Simulation summary

InAl$_{2}$P$_{3}$(11$\bar{2}$0) surface (space group P3m1, no. 156), film thickness 5.9 Å by HSE06@PBE -> calculated smallest valence-to-conduction band gap at the same k-point 1.332 eV
3C-SiC(110) surface, 4.6 Å film with H-terminated surfaces by PBE0@PBE -> calculated smallest valence-to-conduction band gap at the same k-point 4.522 eV [measured: bulk SiC (3C, F-43m): smallest direct gap 6.0 eV (298 K)]
4H-Ge (space group P63/mmc), (0001) surface, 13.2 Å film, hydrogen-capped by LDA (remark: doubtful: the gap is so narrow that the bands may be crossed or inverted) -> calculated smallest valence-to-conduction band gap at the same k-point 0.124 eV
corundum-type In$_{2}$O$_{3}$(10$\bar{1}$1) surface, film thickness 9.2 Å by PBE -> calculated smallest valence-to-conduction band gap at the same k-point 0.878 eV [measured: bulk In2O3 (Ia-3): band gap 2.61 eV]
rutile-type ZrO$_{2}$(100) surface (space group P4$_{2}$/mnm, no. 136), film thickness 9.7 Å by HSE06 -> calculated smallest valence-to-conduction band gap at the same k-point 5.593 eV [measured: bulk ZrO2 (monoclinic, P21/c): smallest direct gap 5.3 eV (electron energy loss spectroscopy)]
Hf$_{2}$ZrSe$_{6}$ (space group P$\bar{3}$1m, no. 162), 2D sheet, 2 ML by HSE06@PBE -> calculated smallest valence-to-conduction band gap at the same k-point 2.061 eV
MgSiO3 (space group C2/m), (100) surface, 12.3 Å film by PBEsol -> calculated smallest valence-to-conduction band gap at the same k-point 4.670 eV [measured: bulk MgSiO3 (enstatite, Pbca): band gap 8.8 eV (300 K, normal-incidence specular reflectance)]
WMoS$_{2}$Se$_{2}$ (space group Cm, no. 8), 2D sheet, 3 ML by LDA -> calculated smallest valence-to-conduction band gap at the same k-point 1.368 eV [measured: WMoS2Se2 (alloy, P63/mmc): optical gap 1.74 eV (nanostructure, UV-Vis absorbance)]
TiGeO$_{4}$(010) surface (space group Cmmm, no. 65), film thickness 6.5 Å by vdW-DF2 -> calculated smallest valence-to-conduction band gap at the same k-point 1.727 eV
anatase HfO2 (space group I41/amd) by PBE -> calculated smallest valence-to-conduction band gap at the same k-point 4.885 eV [measured: HfO2 (monoclinic, P21/c): smallest direct gap 5.61 eV (powder, 300 K, diffuse reflectance)]
WMoSe$_{4}$ (space group Pm, no. 6) by HSE06@PBE -> calculated smallest valence-to-conduction band gap at the same k-point 1.717 eV [measured: WMoSe4 (alloy, P63/mmc): smallest direct gap 1.6 eV (80 K, reflectance)]
SnOS (space group P2$_{1}$3, no. 198) by GLLB-SC -> calculated smallest valence-to-conduction band gap at the same k-point 1.335 eV
MoSeTe (space group P3m1, no. 156) by HSE06@PBE -> calculated smallest valence-to-conduction band gap at the same k-point 1.315 eV
Ge2SSe (space group P21/m), sheet, 1 layer by revPBE -> calculated smallest valence-to-conduction band gap at the same k-point 1.381 eV [measured: bulk Ge2SSe (alloy, Pnma): smallest direct gap 1.38 eV (polarised absorption and photoreflectance)]
cotunnite-type BaBr$_{2}$(001) surface, film thickness 9.9 Å by PBEsol+D3(BJ) -> calculated smallest valence-to-conduction band gap at the same k-point 4.997 eV
Sn$_{3}$Se$_{4}$S$_{2}$ (space group P$\bar{1}$, no. 2), 2D sheet, 2 ML by GLLB-SC -> calculated smallest valence-to-conduction band gap at the same k-point 1.959 eV